HfMoWC2 (R3m) | DFT (r2SCAN) | volume per atom 13 A^3/atom
Ca2SnO4 (Pbam) | BLYP | volume per atom 14 A^3/atom; vs measured: volume = 13.02 Å³/atom (diffraction)